We ran PBE on CaF4Mg in Cmmm (ε_[100] = +2.4%, uniaxial) and found that its volume is 14.0 Å³/atom. We ran PBE on C5Ti8 in R-3m ((0001) biaxial strain, ε = -2.4%) and found that its volume is 12.0 Å³/atom. We ran r2SCAN on As2LaPd2 in P4/mmm and found that its volume is 19.9 Å³/atom. When BMo2NZr4 in P-3m1 is calculated with PET-OMat-S (machine-learned potential), the volume is 16.5 Å³/atom. We ran PET-OMat-S (machine-learned potential) on Cu2OSe in P-6m2 (under 6 GPa) and found that its volume is 14.8 Å³/atom. When BaC2F2O6Pb2 in R-3m ((10-10) biaxial strain, ε = -1.5%) is calculated with rev-vdW-DF2, the volume is 13.7 Å³/atom. As measured, unstrained BaC2F2O6Pb2 (R-3m) has a volume of 14.03 Å³/atom (293 K, diffraction). We ran PET-OMAD-S (machine-learned potential) on CMg2PY in P4mm and found that its volume is 17.8 Å³/atom. We ran PBE on Cu5Ni2 in C2/m ((001) biaxial strain, ε = -2%) and found that its volume is 11.4 Å³/atom. When chrysoberyl (Al2BeO4) is calculated with MACE-MPA-0 (machine-learned potential), the volume is 8.4 Å³/atom. Experiment gives it a volume of 8.16 Å³/atom (diffraction). We ran PBEsol on Ba2LaNbO6 in C2/m ((001) biaxial strain, ε = -2%) and found that its volume is 15.6 Å³/atom. Measurements on unstrained Ba2LaNbO6 (C2/m) find a volume of 15.61 Å³/atom (300 K, diffraction). We ran PBE on KO3Ta in Cmcm and found that its volume is 20.6 Å³/atom. Experiment gives KO3Ta (Pm-3m) a volume of 12.69 Å³/atom (298 K, diffraction). We ran PBEsol on Al4Nb3Ru8Ti in R-3m ((0001) biaxial strain, ε = -1.2%) and found that its volume is 14.0 Å³/atom. When Hf2O6Sn in P-3m1 is calculated with MACE-MPA-0 (machine-learned potential), the volume is 11.0 Å³/atom. We ran PBEsol on As2GaIn3P2 in P-4m2 and found that its volume is 25.3 Å³/atom. We ran PBE+D3(BJ) on 1T-Se2Ti (under 4 GPa) and found that its volume is 19.1 Å³/atom. Experimentally, Se2Ti (P-3m1) at ambient pressure has a volume of 21.60 Å³/atom (diffraction). When O3SnZn in R3c ((0001) biaxial strain, ε = +2%) is calculated with PBE+D3(BJ), the volume is 11.9 Å³/atom. We ran PBE+U on MnO8RbSn3 in Cm and found that its volume is 13.9 Å³/atom. When AlLa2O6Sc in R-3 ((0001) biaxial strain, ε = +1.6%) is calculated with SevenNet-0 (machine-learned potential), the volume is 12.6 Å³/atom. When SnGe4SeTe4 in Cm (+1% biaxial strain in the (010) plane) is calculated with r2SCAN, the volume is 28.6 Å³/atom. When Pb2SeSnTe2 in P-3m1 is calculated with r2SCAN, the volume is 32.2 Å³/atom. We ran PBE on LiZn in P4/mmm and found that its volume is 14.8 Å³/atom. Experiment gives LiZn (Fd-3m) a volume of 15.14 Å³/atom (diffraction). We ran PBEsol on Al4SbPAs2 in Pm (+1.5% uniaxial strain along [001]) and found that its volume is 23.9 Å³/atom. When CoMnNi2 in Pmmm (ε_[001] = +1%, uniaxial) is calculated with MEAM (force field), the volume is 11.4 Å³/atom. When Ba3ZrTi2O9 in P4mm is calculated with SevenNet-l3i5 (machine-learned potential), the volume is 14.0 Å³/atom. When cubic perovskite CsF3Pb ((001) biaxial strain, ε = +1.5%) is calculated with PBE+D3(BJ), the volume is 23.5 Å³/atom. In the lab, unstrained CsF3Pb (Pm-3m) shows a volume of 22.12 Å³/atom (diffraction). We ran SevenNet-0 (machine-learned potential) on Hf2Li6Se7 in C2/c and found that its volume is 21.5 Å³/atom. We ran PBE on CaCd2O4Sr in P4/mmm and found that its volume is 15.7 Å³/atom. When Ba3HfO9Ti2 in Pmm2 ((100) biaxial strain, ε = +2.4%) is calculated with PET-OMat-S (machine-learned potential), the volume is 14.4 Å³/atom. When GeMoSi3W in Cm is calculated with PET-OMat-S (machine-learned potential), the volume is 14.0 Å³/atom. We ran PBEsol on YScInN3 in Cmmm and found that its volume is 12.9 Å³/atom. We ran PBEsol on SnGe2N4 in P21/m (-0.5% biaxial strain in the (100) plane) and found that its volume is 13.6 Å³/atom. When cubic O3SrZr is calculated with PBEsol, the volume is 14.1 Å³/atom. As measured, O3SrZr (Pnma) has a volume of 13.79 Å³/atom (diffraction).